Calculations on IrAs2 (Pa-3) with anisotropic Eliashberg theory in r²SCAN yield a superconducting transition temperature from anisotropic Eliashberg theory with the r2SCAN functional of 20.1 K.
Calculations on the potassium zinc fluoride K2ZnF4 (I4/mmm, tetragonal) with HSE06 yield a calculated energy band gap of 6.78 eV.
Calculations on the barium nickel fluoride BaNiF6 (R-3m, rhombohedral) with r²SCAN+U yield a ΔHf of -2.69 eV/atom.
Calculations on WTeO5 (P21, monoclinic) with r²SCAN yield a mean atomic volume of 15.6 Å^3/atom.
Calculations on KNa2B3O6 (P21/c) with r²SCAN yield an electronic dielectric constant of 2.34, a wavenumber of the softest optical phonon of 50 1/cm, a frequency of the highest optical mode at the Γ point (LO–TO splitting included) of 1574 1/cm and a polar coupling factor 1/ε(∞) − 1/ε(0) of 0.286.
Calculations on γ-AgI with LDA yield a total magnetic moment per atom of 0.00 μB/atom.
Calculations on CaY2Te3 (C2/m) with r²SCAN+rVV10, from the optical spectrum yield an ωp,intra of 3.88 eV.
With r²SCAN+rVV10, we obtain for KTlCl2 (P4/mmm) a ΔHf of -1.73 eV/atom.
With PBEsol, we obtain for SrPd2As2 (I4/mmm) (wavelength: 633, thickness: 10) a CIE a* of 2, a b* color value (+ yellow, − blue) of 3, a CIELAB chroma of 3, a solar absorption efficiency of a flat surface of 47 %, a visible light transmittance of a film 10 nm thick of 39 % and a width of the energy window where the principal components of Re ε differ in sign of 0.00 eV.
In experiments on TaO(PO4) (P21/c), the volume is 14.08 Å³/atom (diffraction). Calculations on TaO(PO4) (P4/nmm, tetragonal) with PBE0 yield a mean atomic volume of 11.9 Å^3/atom.
In the lab, TlI (Cmcm) shows a static permittivity of 20.7 (orthorhombic, 293 K, at 10 kHz). Calculations on orthorhombic TlI with r²SCAN+rVV10 yield a static dielectric constant ε0 of 20.4.
With phonons alone in PBEsol, at 300 K, we obtain for ThSe (Fm-3m) a 300 K mean free path of conduction electrons of 9.1 nm.